Calculated properties

According to r2SCAN meta-GGA, In5As4Sb (space group I-4m2) (+2.4% uniaxial strain along [001], other dimensions held) (remark: without LO-TO splitting) has a top optical phonon of 217 cm-1.

At the optPBE-vdW level, Ca3SSe2 (space group P-3m1) (external pressure of 2 GPa) shows a volume of 25 Å³/atom.

At the HSE06 hybrid DFT level, Pb2TiNbO6 (space group P4/mmm) shows a lowest optical phonon at the zone centre (negative if imaginary) of -46.13 cm⁻¹.

At the MS2 level, Pd7Zn (space group Fm-3m) (in the Au7Zn lattice) shows a density of states within about 0.2 eV of the Fermi level of 1.644 states/eV per atom.

According to DFT (PBEsol), RaAlInTe4 (space group I222) (+2.4% uniaxial strain along [100], other dimensions held) has an energy relative to the unstrained cell of 3.407 meV/atom and a uniaxial stress, positive in tension of 1.230 GPa.

According to r2SCAN+SOC, NaCl-type hafnium(IV) carbide has a density of states within about 0.2 eV of the Fermi level of 0.124 states/eV per atom, a Drude plasma energy (mean over directions) of 3.396 eV and a resistivity times mean free path, ρλ (mean over directions) of 29.76 10⁻¹⁶ Ω m².

According to AM05, Sc2O2Te (space group P-3m1) has a density of states within about 0.2 eV of the Fermi level of 0.125 states/eV per atom.

According to DFT (PBEsol), SrPbHf2O6 (space group Imm2) (remark: without LO-TO splitting) has a top optical phonon of 801 cm-1.

According to r2SCAN meta-GGA, YTiCu2 (space group P4/mmm) has a density of 6.338 g/cm³, a mean distance to the nearest neighbour of 2.738 Å, a lattice constant a of 3.233 Å, a lattice constant c of 6.615 Å and a mean distance from the Cu site to its 13 nearest neighbours of 2.943 Å.

At the HSE12s level, Nb5Cr (space group Cmmm) (remark: without LO-TO splitting) shows a top optical phonon of 271 cm-1.

At the HSE06 hybrid DFT level, strontium zincate (space group R-3m) (+2% biaxial strain in (10-10), no Poisson relaxation) shows a calculated smallest direct gap of 4.343 eV. Experiment gives SrZnO2 (Pnma) a band gap of 3.95 eV (nanostructure, optical absorption edge).

According to PBEsol+D3(BJ), RbMg4P2As (space group P4/mmm) (under uniaxial strain of +1.2% in the [100] direction) (remark: without LO-TO splitting) has a top optical phonon of 366 cm-1.

At the rSCAN level, B4N2AsP (space group Pm) shows a volume of 9 Å³/atom.

At the HSE06 hybrid DFT level, Sr3MgO (space group Pm-3m) shows a calculated band gap of 0.0 eV.

At the DFT (PBEsol) level, ZrSe2 (space group C2/m) shows a bulk modulus of 44 GPa.

According to optB88-vdW, HfTi2Li3 (space group P4/mmm) has a net moment of 0.2 μB/atom.

According to PET-OMat-S (machine-learned potential), MgCo3Al2 (space group P4/mmm) has a volume of 12 Å³/atom.

According to HSE06 hybrid DFT, Hf4AlPC2 (space group P-6m2) (remark: without LO-TO splitting) has a top optical phonon of 563 cm-1.

At the SevenNet-0 (machine-learned potential) level, LaCuAl (space group P-62m) shows an energy of formation of -0.4 eV/atom.

According to DFT-LDA, NaMgAgF6 (space group P312) has a volume of 12 Å³/atom.

At the r2SCAN+D3(BJ) level, trilithium tantalate (space group I-42m) (in the Li3VO4 lattice) shows a mean electronic relative permittivity of 3.063, a long-wavelength refractive index (mean over directions) of 1.750 and a birefringence (extraordinary less ordinary index) of -0.014.

According to DFT (PBEsol), Bi4As2Se3O (space group Cm) has a volume of 26 Å³/atom.

According to DFT (PBEsol), V3Mo5 (space group P4/mmm) has a phonon-limited resistivity at 300 K of 5 μΩ cm.

At the r2SCAN meta-GGA level, MoCu2Al (space group P2/m) shows a volume of 14 Å³/atom.